Calculated properties

GFN1-xTB (tight binding) predicts that SnSi₆C₇ [R3m, #160] ((0001) in-plane biaxial strain of +3%) has a computed energy band gap of 2.1 eV. WC predicts that magnesium zinc selenide (MgZnSe₂) [R3m, #160] has a computed energy band gap of 1.5 eV. PW91 predicts that Sc2Ni2N3I3 [P-6m2] has a computed energy band gap of 0.0 eV. HSE06@PBE gives SnCl4 [P2/c] (+1.6% biaxial strain in the (001) plane) a computed energy band gap of 3.8 eV. hybrid DFT (HSE06) predicts that an isolated sheet of BiSbSTe₂ (strained +1% along both in-plane axes) (remark: doubtful: the step to a band edge, which was taken from another method's bands, may not hold here) has a computed energy band gap of 1.1 eV. DFT (LDA) gives intermetallic Fe₂Co₂Mn [I4mm, #107] a computed energy band gap of 0.0 eV. DFT-PBEsol gives Bi2TaSbO8 [Cm] (+1.5% biaxial strain in the (010) plane, other dimensions held) a computed energy band gap of 2.8 eV. HSE06@PBE gives GaAlInYO₆ [R3, #146] (+1% biaxial strain parallel to (0001), zero out-of-plane strain) a computed energy band gap of 4.3 eV. DFT-PBEsol predicts that gold bismuth scandium oxide (Au₂BiScO₄) [P3̄m1, #164] ((0001) in-plane biaxial strain of +0.75%) has a computed energy band gap of 1.0 eV. DFT (r2SCAN) gives Na₄SnO₄ (sodium orthostannate) [P1̄, #2] (-3% uniaxial strain parallel to [001]) a computed energy band gap of 2.7 eV. DFT-PBEsol predicts that HfZrNb2N4 [Pmmm] has a computed energy band gap of 0.0 eV. hybrid DFT (HSE06) gives lead tin zirconium oxide (Pb₂SnZrO₆) [P4/mmm, #123] a computed energy band gap of 3.6 eV. rev-vdW-DF2 predicts that InB₇N₈ [Amm2, #38] has a computed energy band gap of 0.9 eV. HSE06@PBE gives Mo₂S₃Se [P3m1, #156] a computed energy band gap of 1.2 eV. Measurements on Mo2S3Se (alloy, P63/mmc) find an optical gap of 1.79 eV (1 layer, photoluminescence). hybrid DFT (HSE06) predicts that HfTiO₄ (hafnium titanate) [C2/m, #12] has a computed energy band gap of 4.3 eV. Experiment gives HfTiO4 (orthorhombic, Pbcn) an optical gap of 3.42 eV (film, as deposited, indirect allowed transition, XPS Hf:Ti 0.48:0.52, optical absorption). HSEsol gives CdHgSeTe [P3m1] (-3% biaxial strain in the (0001) plane) a computed energy band gap of 0.0 eV.